DFT results

According to PET-OMat-S (machine-learned potential), Cu2InSe2S [Cc, no. 9] has a volume of 22 Å3/atom.
According to DFT-PBEsol, Mo2Ta3NbAl2C6 [Pm, no. 6] has a volume of 11 Å3/atom.
According to r2SCAN+rVV10, NbTi2TeSe5 [Cm, no. 8] has a volume of 24 Å3/atom.
According to DFT (r2SCAN), Hf4InSn [P4/mcc, no. 124] has a volume of 22 Å3/atom.
According to DFT-PBEsol, AuSb [Pnma, no. 62] has a volume of 22 Å3/atom.
At the PET-OMat-S (machine-learned potential) level, Zn2Ge2P3Sb [C2, no. 5] shows a volume of 23 Å3/atom.
At the DFT (r2SCAN) level, Al4C3 (tetraaluminium tricarbide) [C2/m, no. 12] shows a volume of 11 Å3/atom. Experiment gives Al4C3 (R3m) a volume of 11.39 Å³/atom (diffraction).
According to DFT-PBEsol, YMo3WCu3O12 [R-3] has a volume of 11 Å3/atom.